Benchmark for C16H18Cl2N4 (P-1)

Volume. Calculations give 9.48 Å³/atom with r²SCAN+rVV10. In the lab it is 9.95 Å³/atom (110 K, diffraction).